Calculated properties

compound & space group & case & experiment & theory & calculated bandgap [eV] \\
\hline
Al$_{3}$Pd$_{2}$NiY$_{3}$ & P$\bar{6}$ & - & - & r2SCAN+rVV10 & 0.00 \\
PdBr$_{2}$ & R$\bar{3}$m & - & - & r²SCAN & 0.00 \\
Ga$_{4}$InAlN$_{6}$ & Cmm2 & - & - & HSE06@PBE & 1.66 \\
LiNCO & Cm & - & - & r²SCAN & 5.27 \\
BiSbSeTe$_{2}$ & Cm & - & - & HSE & 0.77 \\
B4 MgSe & - & (10$\bar{1}$0) facet, 14.6 Å film & bulk MgSe (zinc blende, F-43m): band gap = 4.05 eV (300 K) & PBE+D3(BJ) & 2.64 \\
orthorhombic GeS & - & - & band gap = 1.8 eV (orthorhombic) & r²SCAN & 1.26 \\
Co & Fm-3m & (001) surface, 3.5 Å film & bulk Co (A1, Fm-3m): band gap = 0 eV (metallic, no gap) & revPBE & 0.00 \\
ordered Ga$_{0.6}$Al$_{0.4}$As & Cm & - & Ga0.6Al0.4As (alloy, F-43m): band gap = 1.92 eV (film, 296 K, band-edge photoluminescence peak energy, composition by AES) & HSE06@PBE & 1.98 \\
RhLaGe$_{3}$ & I4mm & (100) facet, 6.6 Å film & bulk RhLaGe3 (I4mm): band gap = 0 eV (a metal, no gap) & MS2 & 0.00 \\
cubic TlI & - & (110) facet, 8.9 Å film & bulk TlI (Cmcm): band gap = 2.8 eV & GGA-PBEsol & 1.48 \\
Si3GeC2O4 & C2 & - & - & HSE06@PBE & 3.66 \\
BAlAsBi & R3m & (11$\bar{2}$0) facet, 7.9 Å film & - & PBE+D4 & 0.45 \\
wurtzite InP & P63mc & (10-10) surface, 14.4 Å film & InP (P63mc): band gap = 1.42 eV (nanostructure, 300 K, photoluminescence) & HSE06@PBE & 1.60 \\
rock-salt BaSe & Fm$\bar{3}$m & (110) facet, 18.9 Å film & bulk BaSe (Fm-3m): band gap = 3.58 eV & HSE06@PBE & 2.47 \\
CuPt-ordered Ga$_{0.5}$Al$_{0.5}$As & R3m & (11$\bar{2}$0) facet, 10.1 Å film & - & GLLB-SC & 1.56 \\
MgCdTe2 & I-42d & (110) surface, 11.4 Å film & - & PBE0@PBE & 3.33 \\
monoclinic ZrO$_{2}$ & P2$_{1}$/c & (010) facet, 10.5 Å film & bulk ZrO2 (P21/c): band gap = 5.5 eV & HSE06@PBE & 3.51 \\
RbKS3 & Cmc21 & - & - & HSE06@PBE & 2.39 \\
TcAgO$_{4}$ & I4$_{1}$/a & (001) facet, 5.5 Å film & - & DFT-LDA & 1.04 \\
tetragonal rutile SnO$_{2}$ & - & (001) facet, 6.4 Å film & bulk SnO2 (P42/mnm): band gap = 3.6 eV (bulk) & PBE0@PBE & 3.16 \\
ordered GaTe$_{0.5}$Se$_{0.5}$ & R3m & - & GaTe0.5Se0.5 (alloy, monoclinic, C2/m): band gap = 1.8 eV (nanostructure, photoluminescence) & r2SCAN+D3(BJ)-ATM & 0.92 \\
PbAl & P4/mmm & - & - & GGA-PBE & 0.00 \\
Ga3Al2P2As3 & R3m & (11-20) surface, 8.0 Å film & - & GGA-PBE & 1.15 \\